PET-OMat-S (machine-learned potential) run on IrTi3Si4 (space group Pm) finished: bulk modulus = 157 GPa
GGA-PBE run on ZnIn2SiO6 (space group R-3) finished: volume = 10.8 Å³/atom
r²SCAN run on Ni3PtSi4 (space group Pm), -1% (001) biaxial strain finished: density of states within about 0.2 eV of the Fermi level = 0.258 states/eV per atom
PW91 run on InGaAlAs3 (space group P3m1) finished: volume = 25.5 Å³/atom
LDA run on InAlO3 (space group P63/mmc), -1% biaxial strain in the (10-10) plane finished: electron effective mass = 0.28 m_e
B3PW91 run on S (space group P3121) finished: calculated band gap = 3.34 eV [experiment: S (native sulfur, Fddd): band gap 2.6 eV (approximate)]
GGA-PBEsol run on ordered Ba0.5Sr0.5Cd2Si2 (space group Cm), +3% (001) biaxial strain finished: density of states within about 0.2 eV of the Fermi level = 0.329 states/eV per atom, energy relative to the unstrained cell = 14.36 meV/atom, mean in-plane stress, positive in tension = 3.239 GPa
LDA run on ordered SnS1.5Se0.5 (space group Imm2), uniaxially strained by +2.4% along [100] (remark: doubtful) finished: hole mass (harmonic mean over directions) = 1.020 m_e
GGA-PBEsol run on ordered W0.5Mo0.5 (space group Pmm2), uniaxially strained by -2.4% along [010] finished: volume = 15.4 Å³/atom
LDA run on Zn2MgO3 (space group P3m1), +3% (10-10) biaxial strain finished: calculated smallest direct gap = 1.277 eV [experiment: Zn2MgO3 (alloy, P63mc): band gap 3.99 eV (film, optical transmission)]
LDA run on 6H-silicon carbide, P63mc symmetry prior to optimization finished: elastic constant C33 = 561.8 GPa, elastic constant C44 = 163.8 GPa [experiment: C33 553 GPa (6H), C44 163 GPa (6-layer polytype, single crystal, 300 K)]
GGA-PBE run on Al2GaP3 (space group P-3m1) finished: density of states within about 0.4 eV of the Fermi level = 0.363 states/eV per atom
PBE+D3(BJ)-ATM run on rock-salt titanium mononitride, +0.75% (001) biaxial strain finished: lowest optical phonon at the zone centre (negative if imaginary) = 507.0 cm⁻¹
PBE+D3 run on Bi2Mg2Ca (space group P-3m1) finished: hole mass (harmonic mean over directions) = 0.099 m_e [experiment: hole mass 0.46 m_e (single crystal, density-of-states mass from room-temperature Seebeck and Hall data)]
GGA-PBE run on ordered In1.5Al0.5O3 (space group R3), [11-20]–[0001] shear strain: +3% finished: calculated band gap = 1.54 eV
HSE06 run on SnTi2Pb3O9 (space group P4mm), +0.75% (001) biaxial strain finished: calculated band gap = 2.90 eV
GGA-PBE run on InCu2ScO4 (space group P-3m1), -2% (0001) biaxial strain finished: calculated smallest direct gap = 1.038 eV
GGA-PBE run on TiMg2SiO6 (space group R3) finished: volume = 9.9 Å³/atom
LAK run on Sc5GaN6 (space group Amm2) finished: electron effective mass = 0.56 m_e
r²SCAN run on H2SeO3 (space group P1) finished: calculated smallest direct gap = 5.078 eV
SevenNet-l3i5+D3(BJ) (machine-learned potential) run on ordered Li0.5Na0.5TaO3 (space group P4/mmm) (remark: without LO-TO splitting) finished: highest zone-center phonon = 905 cm-1
GGA-PBE run on ordered Sn0.1Si0.4Ge0.5 (space group Imm2) finished: formation energy = 0.06 eV/atom
SevenNet-0 (machine-learned potential) run on GaInNSb (space group Pmn2_1) finished: lowest optical phonon at the zone centre (negative if imaginary) = 16.17 cm⁻¹
rigid-ion Morse (force field) run on akimotoite (MgSiO3) (space group R-3), -2% uniaxial strain along [0001] finished: energy relative to the unstrained cell = 3.864 meV/atom, uniaxial stress, positive in tension = -6.715 GPa
r2SCAN+rVV10 run on layered perovskite distrontium ruthenate (space group I4/mmm), -2.25% (001) biaxial strain finished: volume = 13.1 Å³/atom [experiment: unstrained Sr2RuO4 (I4/mmm): volume 13.60 Å³/atom (diffraction)]
LDA run on α-GeSe (space group Pnma) finished: volume = 21.8 Å³/atom [experiment: volume 22.57 Å³/atom (diffraction)]
LDA run on PbCdSe2 (space group R-3m) (remark: doubtful: the gap is so narrow that the bands may be inverted) finished: electron effective mass = 0.19 m_e
GGA-PBE run on ordered In0.25Ga0.25Al0.5P (space group P-42m) finished: volume = 22.1 Å³/atom
PET-MAD-S 1.6 (machine-learned potential) run on Zn2BNbAs4 (space group I-4) finished: lowest optical phonon at the zone centre (negative if imaginary) = 73.26 cm⁻¹
optB86b-vdW run on 1T-HfSe2 (space group P-3m1), at 4 GPa finished: volume = 22.7 Å³/atom
rev-vdW-DF2 run on MgPbS2 (space group R3m), at 1.5 gigapascals finished: hole mass (harmonic mean over directions) = 0.723 m_e
GW (G₀W₀@LDA) run on ordered MoS1.5Se0.5 (space group P3m1), ε = +3% along [1-100], all other strain components zero (remark: doubtful) finished: calculated band gap = 1.05 eV [experiment: MoS1.5Se0.5 (alloy, P63/mmc): optical gap 1.79 eV (1 layer, photoluminescence)]